Calculated properties

Ru$_{2}$WN$_{3}$ (P$\bar{6}$m2); GGA-PBE; calculated electronic band gap: 0.00 eV
Sr2CuTl2O6 (Cmce), -2.4% uniaxial strain along [010], other dimensions held; GGA-PBEsol; DOS near E$_{F}$ (about ±0.4 eV): 0.142 states/eV per atom; total energy per atom referenced to zero strain: 4.048 meV per atom; tension-positive uniaxial stress: -3.572 GPa
AgRbBr$_{2}$ (P$\bar{3}$m1); PET-OMat-S (machine-learned potential); volume: 32.5 Å³/atom
zinc-blende HgSe (F-43m); PBE+U; volume: 30.8 Å³/atom [measured: volume = 28.07 Å³/atom (diffraction)]
ZnCaCl$_{4}$, 2D sheet, strained +1.5% along both in-plane axes; GGA-PBE; total energy per atom referenced to zero strain: 1.760 meV per atom; average in-plane stress (tensile positive): 0.562 N/m
ordered Si$_{1.5}$Ge$_{0.5}$Pb (F222); r²SCAN; density: 7.202 g cm⁻³; mean NN distance: 2.691 Å; length of lattice vector a: 3.129 Å; unit-cell edge length b: 7.118 Å; cell length c: 23.66 Å; mean bond length between the Pb site and its 6 nearest neighbours: 3.013 Å
Zr$_{2}$HfS$_{5}$Se (P3m1); GGA-PBE (remark: doubtful: it includes the strain energy of another functional's geometry); formation enthalpy: -1.58 eV per atom
VRuO$_{4}$ (Cmmm), same cell size and shape as RuNbO$_{4}$; LAK; net spin moment: 0.50 μ_B/atom